First-principles data

Calculations on half-Heusler BiFeNb (F-43m, cubic) with DFT-LDA yield a hole mass (harmonic mean over directions) of 0.932 m_e, a shear modulus (Hill average) of 63.58 GPa, a Young's modulus (Hill average) of 169.9 GPa, an elastic constant C11 of 315.9 GPa and an elastic constant C12 of 101.3 GPa. With GGA-PBEsol, we obtain for CuAu-type GaInP2 (-1% (001) biaxial strain) a longitudinal speed of sound in a polycrystal of 5.372 km/s, a transverse speed of sound in a polycrystal of 2.972 km/s and an elastic Debye temperature of 349.5 K. With revPBE, we obtain for BGaNP (P3m1, trigonal) (+3% (0001) biaxial strain, out-of-plane dimension fixed) an electron effective mass of 0.23 electron masses. With GGA-PBEsol, we obtain for nickeline (AsNi) (P63/mmc, hexagonal) a volume of 13.9 Å³ per atom. Experimentally, it has a volume of 14.07 Å³/atom (diffraction). With GGA-PBEsol, we obtain for Al2AsInP2 (I-4m2, tetragonal) an elastic constant C13 of 57.68 GPa, an elastic constant C33 of 107.9 GPa, an elastic constant C44 of 50.51 GPa, a Poisson's ratio (Hill average) of 0.280, a Vickers hardness (empirical estimate) of 5.853 GPa and a longitudinal speed of sound in a polycrystal of 5.847 km/s. With TPSS, we obtain for In2NAs (P-4m2) a calculated band gap of 0.00 eV. Calculations on C15 ZrMo2 (Fd-3m) (+2.4% biaxial strain in the (001) plane, other dimensions held) with GGA-PBEsol yield a calculated band gap of 0.00 eV. Experiment gives unstrained ZrMo2 (Laves, Fd-3m) a band gap of 0 eV (a metal, no gap). With WC, we obtain for AlB2-type B2Zr (pressure: 2.5 GPa) a calculated band gap of 0.00 eV. Calculations on hexagonal Cl3La (-3% (0001) biaxial strain) with GGA-PBEsol yield a volume of 24.9 Å³ per atom. Calculations on zinc-blende CdS (F-43m) with GGA-PBEsol yield a volume of 24.7 Å³ per atom. When it is measured, the volume is 24.81 Å³/atom (diffraction). Calculations on antifluorite Li2S (Fm-3m) with r2SCAN meta-GGA yield a formation energy of -1.52 eV per atom. As measured, Li2S (Fm-3m) has a formation enthalpy of -441.4 kJ/mol, or -1.525 eV/atom (298 K). Calculations on AlCaHSi (P3m1, trigonal) (-1% (0001) biaxial strain) with GGA-PBEsol yield a lattice constant a of 4.080 Å, a lattice constant c of 4.592 Å, a density of 2.412 g/cm³, a mean distance to the nearest neighbour of 2.077 Å, a shortest distance from Al to its first shell of neighbours of 1.760 Å and a longest distance from Al to its first shell of neighbours of 1.760 Å. Experimentally, unstrained AlCaHSi (P3m1) has a = 4.133, c = 4.761 Å (powder). With DFT-LDA, we obtain for L12 Rh3Ti (keeping the HfRh3 lattice) a density of states within about 0.2 eV of the Fermi level of 1.009 states/eV per atom and a mean Fermi velocity of 3.787 10⁵ m/s. With PBEsol+SOC, we obtain for Al2AsSb (P-4m2, tetragonal) (+2% (001) biaxial strain) (remark: without LO-TO splitting) a highest zone-center phonon of 343 cm⁻¹. Calculations on B1 BaS (-2.4% (110) biaxial strain, out-of-plane dimension fixed) with revTPSS yield a calculated smallest direct gap of 2.212 eV. As measured, unstrained BaS (NaCl structure, Fm-3m) has a smallest direct gap of 3.94 eV (2 K, at X). With MACE-MPA-0 (machine-learned potential), we obtain for Mo2NbTa (Fm-3m, cubic) a longitudinal speed of sound in a polycrystal of 5.637 km/s, a transverse speed of sound in a polycrystal of 2.566 km/s and an elastic Debye temperature of 335.4 K.